MVS predicts that CdIn$_{2}$SiO$_{6}$ in #146 has an average electron effective mass of 0.25 m₀.
TM gives Co$_{3}$Al$_{2}$Ga in #164 a calculated band gap of 0.00 eV.
DFT-PBEsol gives Sc$_{2}$PdAu in #123 an average volume per atom of 18.2 Å³ per atom.
DFT-HSE06 predicts that VNbW2C2 in Pm has a near-Fermi-level density of states (DOS, window half-width ≈ 0.2 eV) of 0.358 states/eV per atom.
DFT-PBEsol predicts that PbSnTeSe in P21/m (+3.6% shear strain between [100] and [010]) has an energy relative to the unstrained structure of 3.612 meV per atom and a tangential stress of 1.097 GPa.
RPA@PBEsol predicts that Pt$_{3}$Si in #221 (remark: doubtful: it includes the strain energy of another functional's geometry) has a formation enthalpy of -0.32 eV per atom. Measurements on Pt3Si (phase not stated) find a formation enthalpy of -211 kJ/mol (298 K).
DFT-r2SCAN gives CdGa2Se3Te in P1 an average volume per atom of 27.8 Å³ per atom.
MACE-MPA-0+D3(BJ) (machine-learned potential) gives Cd$_{3}$Zn$_{2}$Se$_{2}$Te$_{3}$ in #160 (remark: without LO-TO splitting) a top zone-centre optical mode of 210 cm⁻¹.
r2SCAN50+SOC gives BeCd$_{3}$SeTe$_{3}$ in #156 a calculated band gap of 3.34 eV.
DFT-HSE06 predicts that InAlSb$_{2}$ in #156 has a calculated band gap of 1.06 eV.
DFT (LDA) predicts that Bi$_{2}$Te$_{5}$ in #12 has a near-Fermi-level density of states (DOS, window half-width ≈ 0.2 eV) of 0.251 states/eV per atom.
rVV10 gives WReS$_{3}$Se in #156 (remark: without LO-TO splitting) a top zone-centre optical mode of 410 cm⁻¹.
DFT-PBEsol gives Cu$_{2}$MnSiSe$_{4}$ in #121 (remark: doubtful: the gap is so narrow that the bands may be crossed or inverted) a calculated band gap of 0.13 eV.
evGW0@PBEsol gives LaScTa2O8 in C2 (-3% (100) biaxial strain, out-of-plane dimension fixed) a calculated minimum direct band gap of 6.060 eV.
DFT-PBEsol predicts that SrPb$_{4}$Se$_{5}$ in #71 (remark: without LO-TO splitting) has a top zone-centre optical mode of 158 cm⁻¹.
r2SCAN+rVV10 predicts that Si5C in P3m1 (+0.8% biaxial strain in the (0001) plane) has a calculated band gap of 0.00 eV.
DFT-r2SCAN gives NiCu in #59 an average volume per atom of 10.9 Å³ per atom.
DFT-HSE06 gives NbAu$_{2}$ in #191 an average volume per atom of 17.1 Å³ per atom. In experiments on NbAu2 (P6/mmm), the volume is 16.69 Å³/atom (diffraction).
AM05 gives HfPbGe$_{2}$O$_{8}$ in #12 an average volume per atom of 11.4 Å³ per atom.
WC gives Hf$_{3}$TiC$_{4}$ in #139 a near-Fermi-level density of states (DOS, window half-width ≈ 0.2 eV) of 0.144 states/eV per atom.
DFT-r2SCAN predicts that LaPdMgGa$_{2}$ in #22 has a lowest Γ-point phonon frequency excluding acoustic modes (imaginary reported as negative) of 74.62 cm⁻¹.
GW (G0W0 from r2SCAN) predicts that GaAlInB$_{2}$N$_{5}$ in #8 ((001)-plane biaxial strain: -1.6%) has a calculated minimum direct band gap of 3.333 eV.
DSH gives Lu$_{2}$CrO$_{6}$ in #121 a calculated band gap of 4.83 eV.
MACE-MPA-0 (machine-learned potential) predicts that PdCo$_{2}$InSb in #156 (remark: without LO-TO splitting) has a top zone-centre optical mode of 238 cm⁻¹.
PET-OMat-S (machine-learned potential) gives Ba4ZnCd in Cmmm a modulus of rigidity (Hill average) of 8.73 GPa, an E$_{Hill}$ of 21.62 GPa, a Voigt-Reuss-Hill Poisson ratio ν$_{VRH}$ of 0.238, a polycrystalline longitudinal elastic wave velocity v$_{l}$ of 2.404 km/s, a transverse sound velocity v$_{t}$ of the polycrystalline aggregate of 1.409 km/s and a Debye temperature Θ$_{D}$ from the average sound velocity of 130.0 K.
OFR2 predicts that SrPtAs in I41md (remark: doubtful: it includes the strain energy of another functional's geometry) has a relative energy vs. the P63/mmc polymorph of -13.28 meV per atom.
HSE06+D3 gives rhombohedral zinc indium sulfide in #160 ((0001) in-plane biaxial strain of +1.5%, no out-of-plane cell relaxation) an avg. NN distance r$_{NN}$ of 2.446 Å, a min. Zn–1NN distance of 2.319 Å and a largest Zn–ligand distance in the first coordination shell of 2.649 Å.
DFT-PBEsol predicts that BiSb$_{3}$Nb$_{4}$O$_{16}$ in #1 (remark: doubtful: the cell isn't fully relaxed; without LO-TO splitting) has a top zone-centre optical mode of 871 cm⁻¹.
DD-r2SCANH gives Sr$_{2}$TaNO$_{3}$ in #63 a calculated minimum direct band gap of 2.630 eV.
PET-OMAD-S (machine-learned potential) predicts that KBe$_{2}$BO$_{3}$F$_{2}$ in #155 has an average volume per atom of 11.9 Å³ per atom. Measurements on it find a volume of 11.78 Å³/atom (diffraction).
DFT-PBEsol gives Zn2Cd2Se3Te in Pm a lowest Γ-point phonon frequency excluding acoustic modes (imaginary reported as negative) of 21.27 cm⁻¹.
DFT-PBEsol predicts that V$_{2}$Ru$_{3}$In in #123 has an elastic modulus C$_{33}$ of 246.0 GPa, an elastic modulus C$_{44}$ of 104.2 GPa, a Drude plasma energy ħω_p averaged over directions of 3.691 eV, a basal-plane Drude plasma energy ħω_p of 4.413 eV, a free-carrier plasma energy in the c direction of 1.385 eV and an orientation-averaged ρλ product of 10.97 10⁻¹⁶ Ω m².